[DFT-PBEsol] orthorhombic CaRh2B2 (Fddd): volume per atom = 14.1 Å^3/atom; vs expt.: volume = 14.29 Å³/atom (diffraction)